Computed values

r²SCAN predicts that the (103) surface plane of Ga₂Zn₂Tb (space group I4/mmm, #139) has a γ_surf of 1.1 J m-2.
r²SCAN predicts that NbHoRa₂O₆ (space group Fm-3m, #225) has an enthalpy of formation of -3.4 eV per atom.
r²SCAN gives Ni₉LuGd₂ (space group R3m, #160) a theoretical density of 10.06 g/cm³, an E_compound − E_competing phases of 9 meV/atom, an atomisation energy per atom of 4.87 eV per atom and a total DOS at the Fermi energy of 0.72 per eV per atom.
r²SCAN predicts that Sr₂₄Sb₇B₈O₂₄P (space group P-3m1, #164) has a net magnetic moment μ of 0.0 μB/atom.
HSE06 gives CdZn2Te2Se (space group Cmc21) a calculated band gap E_g of 2.0 eV.
r²SCAN gives ordered Mg₀.₅Hg₀.₅S (space group P-4m2, #115) a net magnetic moment μ of 0.0 μB/atom.
r2SCAN+rVV10 predicts that Ba3As2P (space group P-62m) has a theoretical density of 4.72 g/cm³, an E_compound − E_competing phases of 9 meV/atom and an atomisation energy per atom of 4.01 eV per atom.
r2SCANh gives Al₂₄In₇ScP₃₂ (space group P-43m, #215) a calculated band gap E_g of 2.5 eV.
HSEsol gives Zn₁₂Mg₁₁SrSe₂₄ (space group Pm, #6) a net magnetic moment μ of 0.0 μB/atom.
r²SCAN predicts that interstitial Fe in Ca2Zr3O8 (space group C2/m) has an E_bind (single Fe interstitial) of -3.48 eV, a relaxation volume of one Fe interstitial of 4.6 Å3 and a M_tot(host cell + one Fe atom) − M_tot(host cell) of 2 Bohr magnetons.
r²SCAN gives Cu₃Si₂ (space group R-3m, #166) a mean atomic volume of 12 A^3/atom.
In experiments on TaTe2 (C2/m), the volume is 26.32 Å³/atom (diffraction). r2SCAN+D4 gives 1T-TaTe₂ (space group P-3m1, #164) a mean atomic volume of 28 A^3/atom.
r2SCAN+rVV10 predicts that the (11-1) surface plane of Ag₄TeSe₂ (space group P1, #1) has a γ_surf of 0.5 J m-2.
r²SCAN gives Ca₂SiS₄ (space group Pnma, #62) a self-trapped hole (STH) level above E_v of 0.89 eV and a hole self-trapping energy of 0.21 eV.
r2SCANh gives Zn₂CuCa₂P₃ (space group P6₃/mmc, #194) a net magnetic moment μ of 0.0 μB/atom.
r²SCAN gives the (11-3) surface plane of monoclinic double perovskite NbScSr₂O₆ a γ_surf of 1.4 J m-2.
r²SCAN gives the (112) surface plane of CuCa₂O₃ (space group Immm, #71) a γ_surf of 1.2 J m-2.
r²SCAN gives Ta₁₁RuN₁₂ (space group R32, #155) an enthalpy of formation of -1.2 eV per atom.
PBEsol gives the (31-1) surface plane of Zn₂Ti₄O (space group C2/m, #12) a work function φ of 4.0 eV.
r2SCAN+rVV10 gives Ga₃AgPm (space group I-4m2, #119) a mean atomic volume of 19 A^3/atom.
DD-RSH-CAM, as a correction to r2SCAN predicts that the (110) surface plane of GaMg₂AgSe₄ (space group I-42m, #121) (atoms: as cut, against: ZnSe) (remark: from the mean of two faces 1.0 eV apart) has an ionisation energy (DD-RSH-CAM) of 6.09 eV and an electron affinity χ calculated with DD-RSH-CAM of 2.92 eV.
r2SCANh predicts that Mg8Cd4Zn4TeS15 (space group Cm) has a mean atomic volume of 23 A^3/atom.
r²SCAN gives Fe3Ga2Si4 (space group Cmcm) a G-modulus of 117 GPa and a tensile modulus of 290 GPa.
r2SCAN+rVV10 predicts that the (011) surface plane of CdAg₂GeTeSe₃ (space group P1, #1) (remark: perhaps lowered by a distortion) has a γ_surf of 0.4 J m-2.
r²SCAN gives Ir₃La₂Ge₅ (space group Ibam, #72) a net magnetic moment μ of 0.0 μB/atom.
r²SCAN gives Cs₃O₄ (space group Fdd2, #43) a theoretical density of 4.36 g/cm³, an E_compound − E_competing phases of -4 meV/atom, an atomisation energy per atom of 2.98 eV per atom and a total DOS at the Fermi energy of 0.48 per eV per atom.
r2SCAN+U gives the (100) surface plane of spinel Fe₂MnO₄ (space group Fd-3m, #227) a H₂O adsorption energy at a metal or metalloid cation site of -1.22 eV and a CO adsorption energy at a metal or metalloid cation site of -0.25 eV.
r2SCANh predicts that PtK₂As₂ (space group Cmcm, #63) has a calculated band gap E_g of 1.1 eV.
r²SCAN predicts that the (26-1) surface plane of InSc₃S₆ (space group C2/c, #15) has an ionization potential of 6.2 eV.
r2SCAN+rVV10 predicts that Y₂P₄O₁₃ (space group C222₁, #20) has a theoretical density of 3.27 g/cm³, an E_compound − E_competing phases of 9 meV/atom and an atomisation energy per atom of 6.09 eV per atom.
r²SCAN gives Pd₃Sr₂ (space group Cmce, #64) a mean atomic volume of 23 A^3/atom.
r²SCAN predicts that NiTmC₂ (space group Amm2, #38) has a theoretical density of 9.03 g/cm³, an E_compound − E_competing phases of -70 meV/atom and a total DOS at the Fermi energy of 0.23 per eV per atom.